Experimentally, TaC (phase not stated) has a mean surface energy of 1.29 J/m² (1373 K). SevenNet-0 (machine-learned potential) gives a (110)-oriented surface of B1 tantalum carbide (12.6 Å film) a surface formation energy of 2.75 J/m².

PBE gives thortveitite-type indium disilicate an average distance d_avg from In to the 6 nearest atoms of 2.203 Å.

MEAM (force field) predicts that the (001) surface of B20 PtAl (space group P213) (9.7 Å film) has a surface formation energy of 1.40 J/m².

PET-OMat-S (machine-learned potential) predicts that In3PAs2 (space group I-4m2) has a lowest optical phonon frequency at Γ (imaginary shown as negative) of 51.76 1/cm.

In experiments on LiNbO3 (R3c), the formation enthalpy is -1338 kJ/mol. MACE-MPA-0 (machine-learned potential) predicts that rhombohedral lithium niobate (space group #161) has a formation energy of -2.64 eV per atom.

revPBE predicts that a (110)-oriented surface of AuCu2Al (space group #47) (6.6 Å film) has a mean density of states in a window of roughly ±0.2 eV centred on EF of 0.358 states/eV per atom.

PBE gives a substitutional tantalum impurity at the titanium site (site 2 of 2) in WTi3C4 (space group #166) (1 in 12) a ΔE_sub of 0.16 eV.

PBEsol gives a (100)-oriented surface of Si3GeSn2 (space group #44) (6.1 Å film, hydrogen-capped) an E_vac − E_VBM of 4.62 eV.

PBE gives a substitutional gallium impurity at the tin site in Ba2TiSnO6 (space group #225) (1 in 4) a ΔE_sub of 1.34 eV.

r²SCAN+rVV10 gives a neutral Pt vacancy in Fe2PtNi (space group Cmmm) (32-atom cell) a mean density of states in a window of roughly ±0.4 eV centred on EF of 0.651 states/eV per atom, a DOS spin polarization near EF of -57.14 %, a total magnetization of the cell of 56.63 μ_B and a maximum local spin moment of 3.147 μ_B.

rev-vdW-DF2 predicts that a (11-20)-oriented surface of Au2AgSn (space group #187) (6.3 Å film) has a mean density of states in a window of roughly ±0.2 eV centred on EF of 0.387 states/eV per atom.

optB88-vdW predicts that Hf4ZrTi3S16 (space group #164) has a calculated max. energy gap near EF of 0.208 eV and a calculated occupied-unoccupied gap of 0.208 eV.

As measured, YTaO4 (P2/c) has a Young's modulus of 182 GPa (film, nanoindentation). MACE-MPA-0 (machine-learned potential) predicts that YTaO4 (yttrium tantalate) (space group #4) has a shear modulus (VRH average) of 76.67 GPa, a Hill-averaged Young's modulus of 197.9 GPa and an ω_max(Γ) of the simulation cell of 761.5 1/cm.

RPBE gives a neutral vacancy on the sulfur sublattice (6-fold site) in a sheet of LiTa2S4 (28-atom cell) a mean density of states in a window of roughly ±0.4 eV centred on EF of 0.379 states/eV per atom.

r2SCAN predicts that a (010)-oriented surface of GaAl3S6 (space group #8) (3.6 Å film) (remark: doubtful: it includes the strain energy of another functional's geometry) has a surface formation energy of 0.44 J/m².

r²SCAN+D3(BJ) gives a freestanding sheet of ZrSn3Se8 (space group #164) (1 layer) an electron effective mass of 0.31 m_0.

GLLB-SC gives SnO (tin monoxide) (space group #31) a directional harmonic mean hole mass ⟨1/mh*⟩⁻¹ of 0.819 m_0.

LDA gives Ta2Pt2S5ClSe2 (space group #8) (close pair) (remark: doubtful: the cells may differ in a second way, such as a distortion that only some of them made, so their differences needn't come from the stated change) a mean density of states in a window of roughly ±0.4 eV centred on EF of 0.376 states/eV per atom.

PBE+D3(BJ) gives HfTe2 (space group P-3m1) a mean density of states in a window of roughly ±0.4 eV centred on EF of 0.289 states/eV per atom.

rev-vdW-DF2 gives the (11-20) surface of CaCuP (space group P63/mmc) (4.0 Å film) an E_vac − E_VBM of 4.07 eV.

PBEsol gives the (100) surface of TiIrSi2 (space group Pmn21) (3.9 Å film) a calculated band gap of 0.00 eV.

PET-OMat-S (machine-learned potential) gives a (010)-oriented surface of Ni2PAs (space group #12) (3.5 Å film) a surface formation energy of 0.57 J/m².

MACE-MPA-0 (machine-learned potential) gives Pt2Ni2Cd3Sn3 (space group #6) a shear modulus (VRH average) of 28.41 GPa, a Hill-averaged Young's modulus of 76.73 GPa, a Voigt-Reuss-Hill Poisson ratio ν_VRH of 0.350, a longitudinal sound speed in the polycrystalline material of 3.475 km/s, a shear sound speed (polycrystalline) of 1.669 km/s and a Debye temperature from elastic constants of 207.4 K.

When As (R-3m) is measured, the work function is 4.72 eV (photoelectric). rSCAN gives a freestanding sheet of black arsenic (4 layers) a work function of 4.32 eV.